Calculated properties

Crystal  Symmetry  System  measured  Functional  Remark  Result
copper zinc tin sulfide  #82  biaxially strained by -1% in the (001) plane  -  PBEsol  -  strain normal to the (001) plane 1.281 %
Li$_3$Ag$_3$Sn$_2$  #160  -  -  rSCAN  -  density of states within about 0.2 eV of the Fermi level 0.242 states/eV per atom
Mn3FeSi2O8  P21  -  -  PBE+U  -  largest spin moment on one atom 4.640 μB
HfTiS$_2$Se$_2$  -  2D form  -  PBE  -  electron affinity 5.4 eV
MgCdSn2O6  R3  -  -  mBJ  -  calculated smallest direct gap 3.715 eV
WMoS$_2$Se$_2$  #156  +2% strain applied along the [11$\bar{2}$0] axis  -  PET-OMAD-S+D3(BJ) (machine-learned potential)  -  energy relative to the unstrained cell 4.329 meV/atom; uniaxial stress, positive in tension 3.986 GPa
Li$_2$Br$_3$  #167  -  -  PBEsol  -  density of states within about 0.2 eV of the Fermi level 1.042 states/eV per atom
calcium iridate  #63  biaxially strained by -1% in the (001) plane  CaIrO3 (Cmcm): a = 3.143, b = 9.882, c = 7.302 Å (diffraction, on the paper's own axes)  PBE  -  lattice constant a 3.177 Å; lattice constant b 9.754 Å; lattice constant c 7.399 Å; density 8.119 g/cm³; mean distance to the nearest neighbour 2.081 Å; shortest distance from Ca to its first shell of neighbours 2.316 Å
Au5Sn  R32  +1.5% biaxial strain in the (0001) plane  unstrained Au5Sn (R32): volume = 17.88 Å³/atom (diffraction)  PET-OMat-S (machine-learned potential)  -  volume 19 Å³/atom
trigonal Te  P3121  at 1.5 GPa  Te (P3121) at ambient pressure: highest zone-centre phonon = 141.2 cm⁻¹ (powder, Raman)  PET-OMat-S+D3(BJ) (machine-learned potential)  without LO-TO splitting  highest zone-center phonon frequency 140 cm-1
silver hydrogen fluoride  #166  -  -  SevenNet-0 (machine-learned potential)  -  bulk modulus 36 GPa
RuRhAl  #107  -  -  PET-OMat-S (machine-learned potential)  -  formation energy -0.4 eV/atom
SnGe$_2$C$_3$  #8  -  -  LDA  doubtful  mean electron effective mass 0.32 m_e
HfTa$_2$NbC$_4$  #10  shear strain of +4.5% between the [010] and [001] directions  -  MS2  doubtful: a label or description may not fit the structure that was computed  density of states within about 0.2 eV of the Fermi level 0.308 states/eV per atom
Ta$_2$CN  #187  under uniaxial strain of +2.4% in the [0001] direction, other dimensions fixed  -  PBE  -  density of states within about 0.2 eV of the Fermi level 0.551 states/eV per atom; mean Fermi velocity 3.717 10⁵ m/s; energy relative to the unstrained cell 15.13 meV/atom; uniaxial stress, positive in tension 17.66 GPa
Fe3Co3S8  R-3m  -1.5% biaxial strain in the (0001) plane  -  SevenNet-0 (machine-learned potential)  -  energy relative to the unstrained cell 2.214 meV/atom; mean in-plane stress, positive in tension -1.598 GPa
IrCoNi2Si4  Pm  -1.2% biaxial strain in the (001) plane  -  PBEsol  -  lattice constant a 5.184 Å; lattice constant b 3.205 Å; lattice constant c 5.884 Å; density 8.168 g/cm³; mean distance to the nearest neighbour 2.285 Å; shortest distance from Co to its first shell of neighbours 2.291 Å
Tl2CdGeTe4  I-42m  +2% uniaxial strain along [001]  -  PBEsol  -  energy relative to the unstrained cell 1.616 meV/atom; uniaxial stress, positive in tension 0.907 GPa
Ta$_2$NbTiSi$_4$  #25  -  -  PET-OMAD-S (machine-learned potential)  -  shear modulus (Hill average) 67.70 GPa; Young's modulus (Hill average) 178.8 GPa; Poisson's ratio (Hill average) 0.321; longitudinal speed of sound in a polycrystal 5.556 km/s; transverse speed of sound in a polycrystal 2.855 km/s; elastic Debye temperature 382.9 K
B2CTe  P3m1  -  -  LDA  -  volume 12 Å³/atom
Ba$_2$TiRuO$_6$  #123  -  -  PBEsol  -  formation energy -2.6 eV/atom
Cu2WS4  -  sheet, +4% biaxial strain in its plane  -  PBEsol  -  electron affinity 4.3 eV
Rh$_6$PbGe  #187  biaxially strained by +1.2% in the (0001) plane  -  PBE  -  density of states within about 0.2 eV of the Fermi level 0.878 states/eV per atom; energy relative to the unstrained cell 4.150 meV/atom; mean in-plane stress, positive in tension 3.452 GPa
HfTiS$_4$  #164  -  -  PET-MAD-S 1.6+D3(BJ) (machine-learned potential)  -  lowest optical phonon at the zone centre (negative if imaginary) 32.29 cm⁻¹